Simulation summary

We ran r2SCAN+U on Mn<sub>2</sub>In<sub>2</sub>O<sub>7</sub> (Fd-3m, #227) and found that its cell volume per atom is 10 Å3/atom.

When Li<sub>2</sub>PtSn (F-43m, #216) is calculated with DFT (r2SCAN), the ratio of the DOS at E<sub>F</sub> to the average DOS on the fuller side is 0.94 and the electronic density of states (DOS) averaged over the fuller side is 0.34 per eV per atom.

We ran r2SCAN+U on CdCrF<sub>5</sub> (Immm, #71) and found that its density ρ is 4.34 g/cc and its energy above the lowest-energy combination of other phases is 36 meV per atom.

We ran HSEsol on GeTe (germanium(II) telluride) (R-3m, #166) and found that its cell volume per atom is 29 Å3/atom. Experiment gives GeTe (Fm-3m) a volume of 27.27 Å³/atom (diffraction).

We ran DFT (r2SCAN) on Sc<sub>5</sub>NiTl<sub>3</sub> (P6<sub>3</sub>/mcm, #193) and found that its formation enthalpy is -0.4 eV/atom.

We ran DFT (PBE) on Os<sub>2</sub>TiSi (Fm-3m, #225) and found that its formation enthalpy is -0.6 eV/atom.

When Li<sub>2</sub>MnOSe (P4<sub>2</sub>/mmc, #131) is calculated with DFT (r2SCAN), the cell volume per atom is 13 Å3/atom.

We ran DFT (PBE) on KOH (I4/m) and found that its cell volume per atom is 14 Å3/atom. Experiment gives KOH (P21/c) a volume of 14.04 Å³/atom (diffraction).

We ran hybrid DFT (HSE06) on Hg2O (Pccn) and found that its calculated energy gap is 1.5 eV.

We ran r2SCAN+rVV10 on (ClOF3)2(Cl2) (P-1) and found that its formation enthalpy is -0.5 eV/atom.

When ScOF (scandium oxide fluoride) (Cmcm, #63) is calculated with r2SCAN+D4, the net spin moment is 0.0 Bohr magnetons per atom.

We ran r2SCAN+rVV10 on Cs<sub>2</sub>ZrF<sub>6</sub> (caesium hexafluorozirconate) (Fm-3m, #225) and found that its net spin moment is 0.0 Bohr magnetons per atom.

When Ba<sub>2</sub>ZrO<sub>4</sub> (I4/mmm, #139) is calculated with r2SCAN+rVV10, the formation enthalpy is -3.4 eV/atom.

When LiYbBi (P6<sub>3</sub>mc, #186) is calculated with r2SCAN+rVV10, the formation enthalpy is -0.9 eV/atom.

When ArFe<sub>2</sub>F<sub>6</sub> (Fd-3m, #227) is calculated with r2SCAN+rVV10, the calculated energy gap is 2.4 eV.

We ran DFT (PBE) on ZrOSe (Pnma, #62) and found that its formation enthalpy is -2.3 eV/atom.